Crystal; Symmetry; System; Functional; Remark; Result; measured
tetragonal GeSi4C5; I-4, #82; -; HSE06; doubtful: it includes the strain energy of another functional's geometry; enthalpy of formation -0.18 eV/atom; -
Ti6Si2C; P-62m; -; r2SCAN+SOC; -; V/N 14.1 Å³/atom; -
tetragonal ZrIr2Zn; P4/mmm, #123; -; PBEsol; -; "N(E) within ~0.2 eV of EF 0.226 states/eV per atom; Hill-averaged shear modulus GH 88.34 GPa; Young's modulus (Voigt–Reuss–Hill average) 234.4 GPa; C11 306.7 GPa; C12 171.9 GPa; C13 190.6 GPa"; -
rhombohedral AgCu5; R32, #155; -; TM; -; N(E) within ~0.2 eV of EF 0.332 states/eV per atom; -
tetragonal WGe2; I4/mmm, #139; -; rSCAN; -; enthalpy of formation 0.12 eV/atom; -
MnFe2; Cmcm; +2.4% biaxial strain in the (100) plane, other dimensions held; r2SCAN; -; lowest q = 0 optical phonon frequency ν_opt (minus sign if imaginary) 154.1 cm-1; -
cubic Li2RhGa; F-43m, #216; -; HISS; -; V/N 13.0 Å³/atom; volume = 13.72 Å³/atom (diffraction)
monoclinic TlCdInI2Br4; C2, #5; -; PBEsol; -; electron band mass 0.73 m_e; -